Computed values

Within GGA-PBE, MgCdCu₄O₆ (space group Cm, no. 8) is found to have a volume of 13 Å³ per atom. 1T-TiTe₂ was studied in r2SCAN+rVV10, where its volume equals 27 Å³ per atom. When it is measured, the volume is 26.76 Å³/atom (diffraction). MgCd₂Zn₃Se₆ (space group P31m, no. 157) (+2.4% uniaxial deformation along [1-100], cell otherwise fixed) was studied in PBE+U, where its hole mass (harmonic mean over directions) equals 0.355 m_e. Within GGA-PBE, CuAu-ordered Ga₀.₅Al₀.₅N (+3% uniaxial strain parallel to [001]) is found to have a lowest optical phonon at the zone centre (negative if imaginary) of 242.9 cm⁻¹, a mean electronic relative permittivity of 5.271, a long-wavelength refractive index (mean over directions) of 2.296 and a birefringence (extraordinary less ordinary index) of 0.002. As measured, Ga0.5Al0.5N (alloy, P63mc) has an electronic permittivity of 4.4 (film, in the basal plane, infrared ellipsometry). Within DFT-LDA, Ti4Mo2CN (space group P-3m1) (at 2 GPa) is found to have a calculated band gap of 0.0 eV. 2H-SiC (space group P6₃mc, no. 186) was studied in rVV10, where its calculated smallest direct gap equals 4.051 eV. In the lab, SiC (cubic, F-43m) shows a smallest direct gap of 6.0 eV (300 K). TiVC₂ (space group Fd-3m, no. 227) was studied in GFN1-xTB (tight binding), where its transverse speed of sound in a polycrystal equals 4.778 km/s and its elastic Debye temperature equals 759.5 K. Ge3P4 (space group P31c) was studied in HSE06@PBE, where its calculated band gap equals 0.6 eV. Within HSE06@PBE, cubic K₂HfCl₆ is found to have a calculated band gap of 5.6 eV. VSbCl (space group P3m1, no. 156) was studied in vdW-DF-cx (remark: not the ground state), where its magnetic moment equals 0.3 μB per atom. Li₂ScTaSe₄ (space group P2/m, no. 10) was studied in GGA-PBEsol (remark: doubtful: it includes the strain energy of another functional's geometry), where its formation energy equals -1.2 eV per atom. KLaCrO4 (space group I4mm) was studied in MACE-MPA-0 (machine-learned potential), where its volume equals 14 Å³ per atom.